With PET-OMAD-S (machine-learned potential), we obtain for hafnium tantalum carbide (HfTa3C4) in Pm-3m (at 5 GPa) (remark: without LO-TO splitting) an ω_max(Γ) of 675 1/cm.

Calculations on MgZnO2 in P3m1 (-1% uniaxial strain along [0001]) with rigid-ion Morse (force field) (remark: without LO-TO splitting) yield an ω_max(Γ) of 637 1/cm.

With SevenNet-l3i5 (machine-learned potential), we obtain for HfZr2N3 in P-3m1 (remark: without LO-TO splitting) an ω_max(Γ) of 487 1/cm.

Calculations on strontium zirconium lead oxide (Sr2ZrPbO6) in P4/m with MACE-MPA-0 (machine-learned potential) (remark: without LO-TO splitting) yield an ω_max(Γ) of 659 1/cm.

Calculations on the W-Ni compound WNi in P4/mmm with GGA-PBEsol (remark: without LO-TO splitting) yield an ω_max(Γ) of 225 1/cm.

Calculations on Al3AsSb2 in Imm2 with PET-MAD-S 1.6 (machine-learned potential) (remark: without LO-TO splitting) yield an ω_max(Γ) of 337 1/cm.

Calculations on hafnium vanadium cobalt silicide (HfVCo2Si2) in Pmc2_1 with SevenNet-0 (machine-learned potential) (remark: without LO-TO splitting) yield an ω_max(Γ) of 424 1/cm.

With PET-OMat-S (machine-learned potential), we obtain for mercury telluride (HgTe) in F-43m (at 1 GPa) (remark: without LO-TO splitting) an ω_max(Γ) of 106 1/cm. As measured, HgTe (zinc blende, F-43m) has a highest zone-centre phonon of 116 cm⁻¹ (film, 1.5 K, resonant Raman scattering).

With GGA-PBEsol, we obtain for Ga5AlP3As3 in Pmm2 (remark: without LO-TO splitting) an ω_max(Γ) of 396 1/cm.

Calculations on Sn in Ia-3 with PET-OMAD-S (machine-learned potential) (remark: without LO-TO splitting) yield an ω_max(Γ) of 175 1/cm. As measured, Sn (β-Sn, I41/amd) has a highest zone-centre phonon of 132.5 cm⁻¹ (Γ5 mode, neutron scattering).

Calculations on AlSn in P63/mmc with PET-MAD-S 1.6 (machine-learned potential) (remark: without LO-TO splitting) yield an ω_max(Γ) of 325 1/cm.

Calculations on the W-Re compound W3Re in Immm (+3% uniaxial strain along [001]) with MACE-MPA-0 (machine-learned potential) (remark: without LO-TO splitting) yield an ω_max(Γ) of 169 1/cm.